DFT results

rock-salt ZnS (Fm-3m) by MACE-MPA-0+D3(BJ) (machine-learned potential) → volume per atom 16 A^3/atom; vs expt.: ZnS (4-layer polytype, P63mc): volume 19.81 Å³/atom (diffraction)
Li<sub>2</sub>BiNbO<sub>6</sub> (R-3, #148) by GW (G₀W₀@PBE) → calculated VBM–CBM gap 2.3 eV